{"compound": "scandium aluminum nitride Sc4AlN5", "space_group": "R-3m, #166", "method": "DFT (PBEsol)", "formation energy per atom [eV atom⁻¹]": -1.92}
{"compound": "Zr2SiGeO8", "space_group": "Imm2", "method": "DFT (LDA)", "remark": "doubtful: it includes the strain energy of another functional's geometry", "formation energy per atom [eV atom⁻¹]": -3.07}
{"compound": "YGa2Al3N6", "space_group": "Cm", "method": "DFT (PBEsol)", "remark": "doubtful: it includes the strain energy of another functional's geometry", "formation energy per atom [eV atom⁻¹]": -1.06}
{"compound": "tetragonal barium metaplumbate", "method": "AM05", "remark": "doubtful: it includes the strain energy of another functional's geometry", "formation energy per atom [eV atom⁻¹]": -1.70}
{"compound": "yttrium scandium nitride YScN2", "space_group": "Cm, #8", "method": "DFT (LDA)", "formation energy per atom [eV atom⁻¹]": -2.16}
{"compound": "gallium aluminum oxide GaAlO3", "space_group": "Cm, #8", "method": "PBE+D3(BJ)", "remark": "doubtful: it includes the strain energy of another functional's geometry", "formation energy per atom [eV atom⁻¹]": -2.40}
{"compound": "Co3Pd3GeSi2", "space_group": "P-6, #174", "method": "RPBE", "remark": "doubtful: it includes the strain energy of another functional's geometry", "formation energy per atom [eV atom⁻¹]": -0.34}
{"compound": "tin scandium tantalum oxide Sn2ScTaO6", "space_group": "P4/mmm, #123", "method": "DFT (PBEsol)", "formation energy per atom [eV atom⁻¹]": -2.32}
{"compound": "Sc2Ge2S5", "space_group": "P-3m1, #164", "method": "DFT (LDA)", "formation energy per atom [eV atom⁻¹]": -1.27}
{"compound": "copper indium iodide CuInI4", "space_group": "P2/m, #10", "method": "PBE+D3(BJ)", "formation energy per atom [eV atom⁻¹]": -0.60}
{"compound": "chromium molybdenum oxide Cr2MoO9", "space_group": "Cmmm, #65", "method": "MS2", "remark": "doubtful: it includes the strain energy of another functional's geometry", "formation energy per atom [eV atom⁻¹]": -1.47}
{"compound": "Al2PAs", "space_group": "Cm, #8", "method": "DFT (r2SCAN)", "remark": "doubtful: it includes the strain energy of another functional's geometry", "formation energy per atom [eV atom⁻¹]": -0.69}
{"compound": "alpha-germanium nitride", "method": "PET-MAD-S 1.6+D3(BJ) (machine-learned potential)", "formation energy per atom [eV atom⁻¹]": -0.24, "lab value": "Ge3N4 (phase not stated): formation enthalpy -15.1 kcal/mol (298 K)"}
{"compound": "WO3 (tungsten trioxide)", "space_group": "P-42_1m, #113", "method": "DFT (PBE)", "formation energy per atom [eV atom⁻¹]": -2.17, "lab value": "WO3 (P21/c): formation enthalpy -842.9 kJ/mol"}
{"compound": "TaSbSe5", "space_group": "I4mm, #107", "method": "DFT (PBE)", "formation energy per atom [eV atom⁻¹]": 0.04}
{"compound": "intermetallic Mo2RhPt", "space_group": "P3m1, #156", "method": "optB88-vdW", "remark": "doubtful: it includes the strain energy of another functional's geometry", "formation energy per atom [eV atom⁻¹]": 0.02}